PdAu3In6 (P3m1) | r2SCAN-L | calculated band gap 0.0 eV
ordered CuGa0.5Al0.5Se2 (Aem2, no. 39), +3.6% biaxial strain in the (001) plane, other dimensions held | r2SCAN | strain energy per atom 23.19 meV per atom | average in-plane normal stress (+ tensile, − compressive) 4.381 GPa
Ag2FeCuAs2O8 (P-4, no. 81) | PET-OMat-S (machine-learned potential) (remark: doubtful: it relaxed to a cell whose proportions differ from the given one's by over 8%) | cell volume per atom 15 Å^3/atom
TiMoSeTe3 (P-6m2) | r2SCAN+rVV10 | formation energy -0.6 eV per atom
YGaH4F2 (I4/mmm) | r2SCAN (remark: doubtful) | orientationally averaged effective hole mass (harmonic average) 0.522 m_e
Sc2GeS4 (C2/m, no. 12) | HLE16 | orientationally averaged effective hole mass (harmonic average) 0.775 m_e
K4HClBr2 (P2/m, no. 10) | HSE06 (remark: doubtful) | electron effective mass 0.81 m_e
Co2PdNi2 (C2/m, no. 12) | PET-OMat-S (machine-learned potential) | bulk modulus K 179 GPa
TaB (Fm-3m, no. 225) | r2SCAN | cell volume per atom 12 Å^3/atom; vs experiment: TaB (Cmcm): volume = 11.21 Å³/atom (diffraction)
LaLiCdAs2 (P3m1, no. 156), +0.75% biaxial strain in the (0001) plane | PBEsol | orientationally averaged effective hole mass (harmonic average) 0.230 m_e | strain energy per atom 0.889 meV per atom | average in-plane normal stress (+ tensile, − compressive) 0.860 GPa
V3GeSi5 (I4mm, no. 107) | PBEsol | formation energy -0.5 eV per atom
HfTiAs (P-62m, no. 189) | PBEsol | cell volume per atom 17 Å^3/atom
Y3PdMg2 (P4/mmm, no. 123) | PBEsol | spectral reflectance at 589 nm 51.63 % | optical constant n at 589 nm 2.304 | optical extinction coefficient at a wavelength of 589 nm 2.853 | optical constant n at 193 nm 0.961 | optical extinction coefficient at a wavelength of 193 nm 2.086
HgSc4As4Se (R3m, no. 160) | SCAN (remark: doubtful) | electron effective mass 0.33 m_e
Cu2CoAl4 (P4/mmm, no. 123) | LDA | electronic density of states near the Fermi level (within about 0.2 eV) 0.398 states/eV per atom
ordered Fe5Al0.5Ga2.5 (Immm, no. 71) | PET-OMat-S (machine-learned potential) | G_Hill 53.69 GPa | modulus of elasticity (Hill average) 139.8 GPa | ν_VRH 0.302 | longitudinal wave speed cL in a polycrystal 4.937 km/s | transverse elastic wave velocity in the polycrystal 2.628 km/s | Debye temperature (elastic) 377.0 K
Rb2SbSeCl5 (I4mm, no. 107) | HSE06 | ρ 3.182 g cm⁻³ | mean nearest-neighbour (NN) spacing 2.717 Å | lattice constant a 7.300 Å | length of lattice vector c 10.75 Å | average nearest-neighbor distance at the 6-coordinate Sb site 2.453 Å
Lu4AsTe3 (Cmmm), at 1 GPa | HSE06 | calculated band gap 0.0 eV
GaAl3B2N6 (P3m1), at 10 GPa | r2SCAN (remark: doubtful) | electron effective mass 0.68 m_e
beta-Zn2V2O7 (C2/m, no. 12), +1.8% shear strain between [010] and [100] | HSE06 (remark: doubtful: the cells may differ in a second way, such as a distortion that only some of them made, so their differences needn't come from the stated change) | electron effective mass 1.46 m_e
Al4N2PSb (Amm2) | TM | electronic density of states near the Fermi level (within about 0.2 eV) 0.253 states/eV per atom
C6H4Br2O2Te (Pc, no. 7) | rVV10 | electron effective mass 1.60 m_e
TaCo2 (Fd-3m) | PBEsol | total magnetic moment per atom 0.2 μ_B/atom
Na2TeF6 (P312, no. 149) | DSH | calculated band gap 7.7 eV
In2O3 (Cmc21, no. 36), -1.5% biaxial strain in the (001) plane | evGW0@r2SCAN | calculated Eg (direct) 2.979 eV; vs experiment: In2O3 (Ia-3): optical gap = 3.75 eV (direct, undoped)
VMo8 (I4/mmm, no. 139), +2.4% biaxial strain in the (001) plane | PBEsol | electronic density of states near the Fermi level (within about 0.2 eV) 0.587 states/eV per atom | strain energy per atom 26.23 meV per atom | average in-plane normal stress (+ tensile, − compressive) 11.50 GPa
TiB (Pnma), -2.4% biaxial strain in the (010) plane | PBEsol | electronic density of states near the Fermi level (within about 0.2 eV) 0.488 states/eV per atom | strain energy per atom 21.42 meV per atom | average in-plane normal stress (+ tensile, − compressive) -14.22 GPa
hexagonal FeGe (P6/mmm), -1.5% uniaxial strain along [0001] | PBEsol | cell volume per atom 14 Å^3/atom; vs experiment: unstrained FeGe (P213): volume = 12.89 Å³/atom (diffraction)
Pb3S2Te (P-3m1, no. 164), P-3m1 order with 17% unlike pairs | HSE06 | calculated band gap 0.8 eV
CH7Ga3O (P-1) | DD-r2SCANH | calculated Eg (direct) 5.046 eV
Cu2HgSiSeTe3 (Cm, no. 8), Cm order with 50% unlike pairs | HSE06 (remark: doubtful: it includes the strain energy of another functional's geometry) | formation energy -0.2 eV per atom
CoFe (C2/m) | PBEsol+DMFT | maximum dynamically screened moment of a d shell in the paramagnetic state 0.651 Bohr magnetons | largest instantaneous d-shell magnetic moment 1.943 Bohr magnetons | mass enhancement factor 1.740